DFT results

In experiments on unstrained CoTa2 (I4/mcm), the volume is 15.49 Å³/atom (diffraction). According to PET-MAD-S 1.6 (machine-learned potential), CoTa2 in I4/mcm (-2% biaxial strain in the (110) plane) has a mean atomic volume of 15.0 A^3/atom. At the PBEsol level, RuGe in P6/mmm (on the lattice of FeGe) shows a near-Fermi-level density of states (DOS, window half-width ≈ 0.2 eV) of 1.204 states/eV per atom, a C11 of 509.7 GPa, a C12 of 547.1 GPa, a C13 of 260.2 GPa, a C33 of 468.6 GPa and a C44 of 94.05 GPa. According to MACE-MPA-0 (machine-learned potential), In2SrBa in R3m (remark: without LO-TO splitting) has an ω_max(Γ) of 130 cm⁻¹. At the GW (G0W0@PBE) level, CS14 in R-3m (at 4 GPa) shows a computed direct band gap of 3.695 eV. At the BEEF-vdW level, Ag10TiHf in I4/mmm (+0.5% uniaxial strain along [001]) shows a computed band gap of 0.00 eV. According to vdW-DF2, BaLa2N2 in I4/mmm (on the lattice of BaY2N2) has a near-Fermi-level density of states (DOS, window half-width ≈ 0.2 eV) of 0.406 states/eV per atom. As measured, unstrained Nb (Im-3m) has a volume of 18.07 Å³/atom (diffraction). At the HISS+SOC level, Nb in Im-3m (-0.8% biaxial strain in the (110) plane) shows a mean atomic volume of 17.9 A^3/atom. In experiments on unstrained Sr2TiO4 (I4/mmm), the static permittivity is 50. According to PBEsol, layered perovskite strontium orthotitanate (+1% biaxial strain in the (001) plane) has an ε(0) of 111.6. When unstrained YB12 (Fm-3m) is measured, the band gap is 0 eV (a metal, no gap). At the r2SCAN-L level, YB12 in Fm-3m (on the lattice of UB12) shows a computed band gap of 0.00 eV. According to r2SCAN, MnPt4Cu3 in Pmmm has a net magnetization of 0.56 Bohr magnetons per atom. According to r2SCAN, Mo2W3Ta3 in Immm (+2.4% uniaxial strain along [001]) has a unit cell dimension a of 3.191 Å, a cell parameter along the b axis of 4.506 Å, a c of 18.53 Å, a density ρ of 16.03 g/cc, a mean nearest-neighbour (NN) spacing of 2.744 Å and a shortest center-to-vertex distance in the Ta coordination polyhedron of 2.761 Å. In the lab, unstrained ZnAl2O4 (Fd-3m) shows a volume of 9.46 Å³/atom (diffraction). According to r2SCAN, gahnite (zinc aluminate) (-1% uniaxial strain along [110]) has a mean atomic volume of 9.4 A^3/atom. According to optB86b-vdW, NiSe2 in P63/mmc has a computed band gap of 0.00 eV. At the MACE-MPA-0 (machine-learned potential) level, L10 RhV shows a C44 of 93.15 GPa, a Poisson's ratio νH in the Hill approximation of 0.318, a longitudinal sound velocity vl (polycrystalline) of 5.995 km s⁻¹, a transverse acoustic velocity vT in polycrystalline form of 3.098 km s⁻¹ and a ΘD (elastic) of 431.6 K. According to PBEsol, YScN2 in C2/m (-4.5% uniaxial strain along [010], other dimensions held) has an energy relative to the unstrained structure of 32.59 meV atom⁻¹ and a σ_uniaxial (tensile > 0) of -18.75 GPa. At the B1WC level, SrS3 in P-421m shows a mean atomic volume of 21.4 A^3/atom.